Within PBE+D3(BJ), zincblende zinc telluride (ε_biax = +1.6% in the (001) plane) is found to have a volume of 29.0 Å³/atom. Experimentally, unstrained ZnTe (F-43m) has a volume of 28.22 Å³/atom (diffraction).
MnP2FeO6 in R3 (-1.5% biaxial strain in the (0001) plane) was studied in MACE-MPA-0 (machine-learned potential) (remark: doubtful: it relaxed to a cell whose proportions differ from the given one's by over 8%), where its volume equals 18.6 Å³/atom.
Within r2SCAN+rVV10, BAs (boron arsenide) in P6_3/mmc (ε_biax = -0.5% in the (0001) plane) is found to have a volume of 18.3 Å³/atom. Experimentally, unstrained BAs (F-43m) has a volume of 13.63 Å³/atom (diffraction).
BiKO2 in R-3m was studied in PBE, where its volume equals 18.0 Å³/atom. Experimentally, BiKO2 (C2/c) has a volume of 18.92 Å³/atom (diffraction).
ordered W0.5Mo0.5N in Cc (ε_biax = +1.5% in the (010) plane) was studied in r2SCAN, where its volume equals 10.4 Å³/atom.
HfZr2Se6 in P-3m1 was studied in MACE-MPA-0 (machine-learned potential) (remark: doubtful: it relaxed to a cell whose proportions differ from the given one's by over 8%), where its volume equals 23.6 Å³/atom.
HfO6Pb2Sn in P4mm was studied in MACE-MPA-0 (machine-learned potential), where its volume equals 14.4 Å³/atom.
Within PBEsol, BaHfO2Cl2 in P4mm is found to have a volume of 18.7 Å³/atom.